First-principles data

Ba<sub>3</sub>Lu<sub>4</sub>O<sub>9</sub> (space group R3, rhombohedral) by DD-r2SCANH => calculated smallest direct gap 6.054 eV [experiment: band gap = 5.64 eV (powder, diffuse reflectance)]
Cu3Au-type Pt<sub>3</sub>In, +3.6% axial strain in the [001] direction by DFT (LDA) (remark: without LO-TO splitting) => highest zone-center phonon frequency 190 cm⁻¹
FeAsO4 (space group I41md) by PET-OMat-S (machine-learned potential) (remark: without LO-TO splitting) => highest zone-center phonon frequency 761 cm⁻¹
TaSb2 (space group I4/mmm), on the lattice of HfSb2 by DFT-r2SCAN => density of states within about 0.2 eV of the Fermi level 0.523 states/eV per atom, Drude plasma energy (mean over directions) 6.477 eV, Drude plasma energy (in the basal plane) 6.431 eV, Drude plasma energy (along c) 6.568 eV, resistivity times mean free path, ρλ (mean over directions) 10.62 10⁻¹⁶ Ω m², resistivity times mean free path, ρλ (in the basal plane) 10.76 10⁻¹⁶ Ω m²